First-principles data

Q: What does r2SCAN give for Sc4InAlN6 [C2/m] (+1% [001] uniaxial strain)?
A: The lowest ω_opt(Γ) (< 0 if imaginary) is 137.9 cm^-1, the mean electronic dielectric constant ε∞ is 8.138 and the zero-frequency electronic refractive index (directional average) is 2.853.

Q: What does PBEsol give for Ba2SrTi3O9 [Amm2] (-0.5% biaxial strain parallel to (001))?
A: The volume is 12.3 A^3/atom.

Task: estimate the r2SCAN result for a freestanding sheet of Hf4Se4TeS3 (remark: doubtful).
Answer: EA 5.02 eV

Q: What does r2SCAN give for CaMn2SbBi [P3m1]?
A: The largest atomic spin magnetic moment is 3.955 Bohr magnetons.

Task: estimate the SevenNet-0 (machine-learned potential) result for Hg2Zn6S7Se [P3m1] (-1% biaxial strain in the (11-20) plane).
Answer: volume 22.0 A^3/atom

Q: What does HSEsol give for cubic perovskite CsCaCl3 [Pm-3m] (-1.5% biaxial strain in the (110) plane)?
A: The theoretical minimum direct band gap is 6.718 eV.

Task: estimate the PET-OMAD-S+D3(BJ) (machine-learned potential) result for In2SeS [R3m].
Answer: Voigt–Reuss–Hill shear modulus 18.57 GPa, VRH Young's modulus 47.48 GPa, elastic stiffness constant C11 74.61 GPa, elastic stiffness constant C12 29.60 GPa, elastic stiffness constant C13 22.61 GPa and elastic stiffness constant C33 40.16 GPa

Q: What does r2SCAN give for Ni5Zn4Ga [P4/m] (-1.2% [001] uniaxial strain)?
A: The density of states within about 0.2 eV of the Fermi energy is 0.454 states/eV per atom, the E_strained − E_unstrained is 0.384 meV/atom and the applied uniaxial stress (σ > 0 for tension) is -1.308 GPa.

Q: What does PET-OMAD-S (machine-learned potential) give for ZrHfC2 [P4/mmm]?
A: The formation energy per atom is -0.97 eV atom⁻¹.

Task: estimate the PBE result for Pb2HfTiO6 [Pmm2] (-0.8% biaxial strain parallel to (001)) (remark: doubtful).
Answer: CBM effective mass 1.20 m0

Q: What does PBEsol give for SrPd5 [P6/mmm]?
A: The incompressibility is 130 GPa.

Q: What does LDA (VWN) give for AgScF4 [R-3m]?
A: The theoretical bandgap energy is 2.21 eV.

Q: What does PBE+U give for Mn3SnSeO8 [Fdd2]?
A: The largest atomic spin magnetic moment is 3.850 Bohr magnetons.

Task: estimate the PBE result for hexagonal WO3 [P6/mmm].
Answer: elastic stiffness constant C33 567.0 GPa, elastic stiffness constant C44 58.88 GPa, ν (Hill average) 0.238, polycrystalline longitudinal sound velocity 7.244 km s⁻¹, isotropic aggregate VS 4.247 km s⁻¹ and elastic-constant Debye temperature TD 563.7 K
In the lab, WO3 (phase not stated) shows a Debye temperature of 380 K (1 to 55 K, calorimetric, heat capacity).

Q: What does PBEsol give for GaAlB2N4 [Cm] (+3% uniaxial strain along [001], other dimensions held)?
A: The E_strained − E_unstrained is 12.05 meV/atom and the applied uniaxial stress (σ > 0 for tension) is 15.53 GPa.

Q: What does PBEsol give for Cs2SnGeBr6 [P4/mmm] (+1.5% shear deformation between [100] and [001])?
A: The E_strained − E_unstrained is 0.158 meV/atom and the σ_shear is 0.095 GPa.

Task: estimate the PBE result for In5P3As2 [R3m] (remark: without LO-TO splitting).
Answer: highest optical phonon frequency at Γ 310 cm^-1

Q: What does GFN1-xTB (tight binding) give for Al3P2As [P3m1] (remark: without LO-TO splitting)?
A: The highest optical phonon frequency at Γ is 414 cm^-1.

Task: estimate the PBE+D3(BJ) result for ZrSSe [P3m1] (-2.4% [11-20] uniaxial strain).
Answer: lowest ω_opt(Γ) (< 0 if imaginary) 111.0 cm^-1

Q: What does PBE give for Ge5Si7 [Cm]?
A: The formation energy per atom is 0.02 eV atom⁻¹.

Q: What does TPSS give for ScGaO3 [R32] (at the lattice parameters of ScInO3)?
A: The theoretical minimum direct band gap is 3.022 eV.

Q: What does r2SCAN give for In2AsSb [P4mm] (starting from the P4mm structure)?
A: The theoretical bandgap energy is 0.00 eV.
Experiment gives InAs0.50Sb0.50 (alloy, zinc blende, F-43m) a band gap of 0.11 eV (film, 5 K, magneto-infrared transmission).

Q: What does SevenNet-0 (machine-learned potential) give for Ta2O5 [Cmmm] (-1.5% [010] uniaxial strain)?
A: The E_strained − E_unstrained is 2.549 meV/atom and the applied uniaxial stress (σ > 0 for tension) is -3.957 GPa.

Q: What does GW (G0W0@PBE) give for ScInO3 [R3c]?
A: The theoretical minimum direct band gap is 4.001 eV.

Q: What does PBEsol give for stannite Cu2CdSnSe4?
A: The theoretical density is 5.810 g cm⁻³, the mean distance to the closest neighbouring atom is 2.451 Å, the length of lattice vector a is 5.813 Å, the lattice parameter c is 11.40 Å and the mean distance d_avg of the 4 nearest atoms from the Cd site is 2.645 Å.
Measurements on Cu2CdSnSe4 (I-42m) find a density of 5.778 g/cm³ (stannite, 300 K, X-ray) and a = 5.834, c = 11.404 Å (experimental column).

Q: What does SevenNet-l3i5 (machine-learned potential) give for LuYNi4Si4 [C2/m]?
A: The incompressibility is 139 GPa.

Q: What does PBE give for LaLuAl2O6 [Fm-3m]?
A: The CBM effective mass is 0.49 m0.

Q: What does PBE give for Ba2MgIrO6 [Fm-3m] (remark: not the ground state)?
A: The density of states within about 0.2 eV of the Fermi energy is 0.334 states/eV per atom, the spin polarization ratio near the Fermi energy is 21.94 % and the largest atomic spin magnetic moment is 1.307 Bohr magnetons.

Q: What does PBEsol give for TiVO4 [Cmmm] (at the lattice parameters of TiNbO4)?
A: The density of states within about 0.2 eV of the Fermi energy is 0.506 states/eV per atom, the spin polarization ratio near the Fermi energy is 99.74 % and the largest atomic spin magnetic moment is 0.789 Bohr magnetons.

Q: What does WC give for RhCo [P6_3/mmc]?
A: The theoretical bandgap energy is 0.00 eV.

Task: estimate the PBE result for Ge3S5Se [P3m1] (remark: doubtful: it includes the strain energy of another functional's geometry).
Answer: formation energy per atom -0.17 eV atom⁻¹

Task: estimate the MACE-MPA-0 (machine-learned potential) result for TiNiCuCd [P4mm].
Answer: elastic stiffness constant C44 51.17 GPa, ν (Hill average) 0.328, polycrystalline longitudinal sound velocity 4.480 km s⁻¹, isotropic aggregate VS 2.269 km s⁻¹ and elastic-constant Debye temperature TD 306.5 K